Benchmark for Ba2LuRuO6 (Fm-3m)

Volume. Calculations give 13.95 Å³/atom with PBEsol, 14.32 Å³/atom with CHGNet 0.3.0+D3(BJ) (machine-learned potential), 14.2 Å³/atom with r²SCAN, 14.48 Å³/atom with PBE, 14.6 Å³/atom with optPBE-vdW and 14.11 Å³/atom with HSE06. In the lab it is 14.15 Å³/atom (diffraction).

Lattice constant a. Calculations give 8.281 Å with HSE06. In the lab it is 8.272 Å (diffraction).